First-principles data

rev-vdW-DF2 gives Y2Au2Al (Cmmm) a volume of 22.2 A^3/atom.

PBEsol gives MnRu₄Ga₃ (R3̄m, no. 166) (remark: not the ground state) a volume of 13.2 A^3/atom.

SCAN+rVV10 predicts that beta-vanadium pentoxide has a volume of 11.0 A^3/atom. Experiment gives V2O5 (Pmmn) a volume of 12.65 Å³/atom (diffraction).

HSE06 gives SrGaScS4 (P4/nbm) a volume of 25.0 A^3/atom.

HSEsol predicts that KGaSnSeS₃ (P1, no. 1) has a volume of 28.1 A^3/atom.

MACE-MPA-0 (machine-learned potential) predicts that YPb₂SbO₆ (C2/m, no. 12) has a volume of 14.8 A^3/atom. Experimentally, YPb2SbO6 (C2/c) has a volume of 14.33 Å³/atom (300 K, diffraction).

r2SCAN gives CsAlSe3 (Cc) (+0.8% biaxial strain in the (001) plane) (remark: doubtful: two programs disagree under PBEsol) a volume of 34.3 A^3/atom.

r2SCAN predicts that Sr2Hf3S8 (C2/m) has a volume of 25.6 A^3/atom.

r2SCAN gives GaAl₂P₃ (P3m1, no. 156) (-2.4% isotropic strain within the (0001) plane) a volume of 19.7 A^3/atom.

SevenNet-l3i5 (machine-learned potential) predicts that K2H2SSe (Pm) has a volume of 25.2 A^3/atom.

rev-vdW-DF2 gives Ge₂Bi₂S₂Te₃ (R3m, no. 160) a volume of 29.6 A^3/atom.

r2SCAN+D3(BJ) predicts that Au₂Ga₂Te₃Se (C2, no. 5) (-1.2% isotropic strain within the (001) plane) has a volume of 27.9 A^3/atom.